Calculated properties

At the SevenNet-0 (machine-learned potential) level, monoclinic Ta₅ZrC₃Si₃ (Cm, No. 8) shows an atomic volume of 14.4 Å^3/atom. According to SevenNet-0 (machine-learned potential), hexagonal InAlSe₃ (P6₃/mmc, No. 194) has an elastic constant C11 of 58.57 GPa, an elastic constant C12 of 68.68 GPa, an elastic constant C13 of 43.48 GPa, an elastic constant C33 of 104.0 GPa and an elastic constant C44 of 19.32 GPa. At the WC level, a sheet of MoReS2Se2 shows a vacuum work function of 4.24 eV. According to DFT-LDA, TiB (Pnma) (+0.5% biaxial strain in the (001) plane) has an atomic volume of 10.2 Å^3/atom. Experiment gives unstrained TiB (Pnma) a volume of 10.67 Å³/atom (diffraction). According to rSCAN, B2 PdAl (Pm3̄m, No. 221) ((110)-plane biaxial strain: +0.5%) has a calculated energy band gap of 0.00 eV. At the SevenNet-0 (machine-learned potential) level, tetragonal YGeSbTe₄ (I4̄m2, No. 119) (remark: without LO-TO splitting) shows a highest-frequency Γ mode without LO–TO splitting of 148 cm⁻¹. According to GGA-PBE, trigonal InGaSb₂ (P3m1, No. 156) has a calculated energy band gap of 0.00 eV. As measured, Ga0.5In0.5Sb (alloy, F-43m) has a band gap of 0.43 eV. According to HSE, orthorhombic Ba₂ZrTiO₆ (Pmm2, No. 25) (-0.75% [001] uniaxial strain) has a calculated energy band gap of 3.85 eV. Experimentally, unstrained Ba2ZrTiO6 (alloy, Pm-3m) has a band gap of 3.3 eV (diffuse reflectance). At the GGA-PBE level, C15 ScAl₂ (remark: without LO-TO splitting) shows a highest-frequency Γ mode without LO–TO splitting of 460 cm⁻¹. According to GGA-PBE, orthorhombic W₂MoO₉ (Cmmm, No. 65) ((001)-plane biaxial strain: +0.75%) (remark: doubtful: the gap is so narrow that the bands may be inverted) has an electron band mass of 0.24 mₑ. According to PBE+D3(BJ), rhombohedral InGaPBi (R3m, No. 160) has a formation energy of -0.07 eV atom⁻¹. At the GGA-PBEsol level, Ga4AlP4As (Imm2) (-1.6% biaxial strain in the (001) plane) shows an electron band mass of 0.35 mₑ.